Calculated properties

crystal	space group	case	functional	remark	result	experiment
MgGeO2	Cmc21	-	GGA-PBE	-	mh* (harmonic average over directions) 0.989 m0	-
cubic V6SiAs	Pm-3	[001] axis strained uniaxially by -1.5%	r²SCAN	-	density of states N(E) averaged over approximately EF ± 0.2 eV 0.946 states/eV per atom; E_strained − E_unstrained 2.493 meV atom⁻¹; stress along the uniaxial loading direction (positive for tension) -4.364 GPa	-
monoclinic CoCuAl5	Cm	-	r²SCAN	-	shortest Al nearest-neighbour distance 2.465 Å; longest Al bond length in the first coordination shell 3.087 Å	-
monoclinic Zr3Si3N8	C2	under 12 GPa	r²SCAN	-	longest N bond length in the first coordination shell 1.818 Å; volumetric change -6.076 %	-
orthorhombic Cd6SeTe5	Cmmm	-	PET-MAD-S 1.6 (machine-learned potential)	-	shear modulus (VRH average) 26.08 GPa; Young's modulus (Voigt–Reuss–Hill average) 66.77 GPa; ν (Hill average) 0.280; polycrystalline longitudinal elastic wave velocity vl 3.486 km s⁻¹; speed of sound (shear waves, polycrystal) 1.927 km s⁻¹; Debye characteristic temperature from elastic data 212.0 K	-
trigonal AlBNP	P3m1	-	GGA-PBEsol	-	formation energy from the elements -0.82 eV atom⁻¹	-
Ga2AlAs3	I-4m2	-	MACE-MPA-0 (machine-learned potential)	-	shear modulus (VRH average) 33.95 GPa; Young's modulus (Voigt–Reuss–Hill average) 87.82 GPa; ν (Hill average) 0.293; empirically estimated Vickers hardness 5.126 GPa; polycrystalline longitudinal elastic wave velocity vl 5.026 km s⁻¹; speed of sound (shear waves, polycrystal) 2.718 km s⁻¹	-
rhombohedral Ta5V2Fe6	R-3m	-	GGA-PBE	-	net magnetic moment μ 0.52 μB/atom	-
monoclinic W3Ge2Si4	Cm	under biaxial strain of +2.25% in the (100) plane	GGA-PBE	doubtful	density of states N(E) averaged over approximately EF ± 0.2 eV 0.154 states/eV per atom	-
trigonal InGaAlP3	P3m1	+2% (0001) biaxial strain, out-of-plane dimension fixed	GW (G0W0@LDA)	-	theoretical smallest direct gap 1.623 eV	-
tetragonal GdRu4Ga8	I4/mmm	-	LDA (VWN)	-	net magnetic moment μ 0.53 μB/atom	-
Bi3SbSeSTe4	-	freestanding sheet	DFT-LDA	doubtful	electron affinity 4.67 eV	-
cubic cesium hexachlorostannate (Cs2SnCl6)	Fm-3m	-	GW (G0W0@PBE)	-	theoretical band gap Eg 4.91 eV	band gap 3.9 eV (vacancy-ordered double perovskite)
cubic strontium hafnate	-	-	GW (G0W0@PBEsol)	-	theoretical smallest direct gap 5.831 eV	SrHfO3 (Pnma): band gap 6.1 eV (film, spectroscopic ellipsometry)
rhombohedral ZnZrBr6	R-3	-	GGA-PBE	-	mh* (harmonic average over directions) 0.668 m0	-
Sn4SSe2Te	Pm	-	rev-vdW-DF2	-	theoretical band gap Eg 0.52 eV	-
hexagonal ordered NaBeAs0.5Sb0.5	P-6m2	-	PET-MAD-S 1.6 (machine-learned potential)	-	B0 38 GPa	-
rhombohedral ordered Ga0.5Al0.5As0.5Sb0.5	R3m	[0001] axis strained by +2%, remaining dimensions unchanged	HSE06@PBE	-	theoretical band gap Eg 0.90 eV	-
rhombohedral ordered Mg0.2Cd0.8Se0.6Te0.4	R3m	-	PBE+D4	-	mh* (harmonic average over directions) 0.217 m0	-
monoclinic CoNiAl	Cm	under biaxial strain of -1% in the (001) plane	GGA-PBE	-	length of lattice vector a 12.23 Å; b lattice parameter 2.756 Å; length of lattice vector c 4.109 Å; density ρ 6.941 g/cm³; mean distance to the closest neighbouring atom 2.418 Å; shortest Co nearest-neighbour distance 2.389 Å	-
trigonal ordered Mg0.25Cd0.75Se	P3m1	-	revPBE	-	B0 41 GPa	-
SnAsGe2	Pmm2	at 2 GPa	DFT-LDA	-	V/N 19.9 Å3/atom	-
monoclinic CoPt2NiSi4	Pm	-	r²SCAN	-	V/N 13.4 Å3/atom	-
SiGe5N8	Pm	+0.75% shear strain between [010] and [001]	GGA-PBEsol	doubtful	mh* (harmonic average over directions) 5.858 m0	-